According to MACE-MPA-0 (machine-learned potential), TiNbCo6 (P4/mmm) has a volume per atom of 11.9 Å³ per atom. At the Tersoff (force field) level, zincblende SiGe (F-43m, No. 216) (uniaxial strain ε = -2% along [111]) shows a volume per atom of 21.0 Å³ per atom. According to DFT-r2SCAN, ZrW2N3 (I4/mmm, No. 139) has a volume per atom of 10.7 Å³ per atom. At the DFT (LDA) level, LiC (Immm) (-0.75% biaxial strain in the (100) plane) shows a volume per atom of 10.9 Å³ per atom. When unstrained LiC (Immm) is measured, the volume is 11.99 Å³/atom (diffraction). At the PET-MAD-S 1.6 (machine-learned potential) level, Hf3Si3As8 (Imm2, No. 44) shows a volume per atom of 22.3 Å³ per atom. According to DFT-PBE, Ru4GeSi3 (R3) (+1.5% biaxial strain in the (11-20) plane) has a volume per atom of 13.9 Å³ per atom. According to MACE-MPA-0 (machine-learned potential), HfW2N3 (I4/mmm, No. 139) has a volume per atom of 11.1 Å³ per atom. At the DFT-r2SCAN level, hafnium zirconate (P-4m2, No. 115) shows a volume per atom of 11.1 Å³ per atom. At the DFT-PBEsol level, Na2Zn2CSe (P4mm) (-2.4% uniaxial strain along [001]) shows a volume per atom of 16.8 Å³ per atom. At the rev-vdW-DF2 level, In2NP (P3m1, No. 156) shows a volume per atom of 20.6 Å³ per atom. According to SevenNet-0 (machine-learned potential), face-centered cubic nickel (under an applied pressure of 4.5 GPa) has a volume per atom of 10.6 Å³ per atom. In the lab, Ni (Fm-3m) at ambient pressure shows a volume of 10.94 Å³/atom (293 K, diffraction). At the EAM (force field) level, Co4FePt3 (I4/mmm) shows a volume per atom of 12.3 Å³ per atom. At the DFT-PBE level, BaSrMgTeO6 (F-43m, No. 216) shows a volume per atom of 13.4 Å³ per atom. According to PBE+D3, Al3PAsSb (P3m1, No. 156) has a volume per atom of 24.3 Å³ per atom. According to PET-OMAD-S+D3(BJ) (machine-learned potential), MgZnO2 (P4/mmm, No. 123) has a volume per atom of 9.3 Å³ per atom. At the PET-OMat-S (machine-learned potential) level, Bi2RuFeO6 (R3, No. 146) (biaxially strained by -0.5% in the (0001) plane) shows a volume per atom of 13.2 Å³ per atom. According to DFT-PBEsol, Cr4C3N (Pm-3m) (remark: not the ground state) has a volume per atom of 8.3 Å³ per atom. According to DFT-PBEsol, P2FeGaO6 (R3m) has a volume per atom of 12.6 Å³ per atom. At the EAM (force field) level, CoAg3 (Pmm2, No. 25) (uniaxial strain ε = -3% along [100]) shows a volume per atom of 15.6 Å³ per atom. According to GFN1-xTB (tight binding), W2Nb2Se7Te (P3m1, No. 156) has a volume per atom of 18.3 Å³ per atom. According to DFT-PBEsol, Hf2ZrTiO8 (Pmm2, No. 25) has a volume per atom of 10.6 Å³ per atom. According to DFT-PBE, Fe2Ni (Cmmm, No. 65) has a volume per atom of 11.5 Å³ per atom. According to DFT-PBEsol, CaAl2HfO6 (R32) has a volume per atom of 9.8 Å³ per atom. According to DFT-PBE, HfSnSi2O8 (I-4m2, No. 119) (biaxially strained by +3% in the (110) plane) has a volume per atom of 11.4 Å³ per atom. At the MACE-MPA-0+D3(BJ) (machine-learned potential) level, zirconium(IV) silicate (Cmmm, No. 65) shows a volume per atom of 10.4 Å³ per atom. In experiments on ZrSiO4 (I41/amd), the volume is 10.95 Å³/atom (diffraction). At the MACE-MPA-0 (machine-learned potential) level, Ce4AuPdCu2 (Pmmm, No. 47) (under an applied pressure of 2 GPa) shows a volume per atom of 20.8 Å³ per atom. At the PBE+D3(BJ)+SOC level, NaCl-type silver monoiodide shows a volume per atom of 27.4 Å³ per atom. Measurements on AgI (P6mm) find a volume of 34.45 Å³/atom (diffraction). At the rigid-ion Morse (force field) level, Ni4ZnO5 (Immm, No. 71) shows a volume per atom of 9.2 Å³ per atom. According to DFT-PBE, NbRu3O8 (Cmmm, No. 65) has a volume per atom of 11.0 Å³ per atom. At the LAK level, Cs2Cd2Br3Cl3 (R-3m, No. 166) shows a volume per atom of 32.4 Å³ per atom. According to vdW-DF-C09, SnGeS2 (Cc) has a volume per atom of 22.2 Å³ per atom. At the PET-OMat-S (machine-learned potential) level, B2 ErZn (Pm-3m, No. 221) (uniaxial strain ε = +1% along [110]) shows a volume per atom of 22.2 Å³ per atom.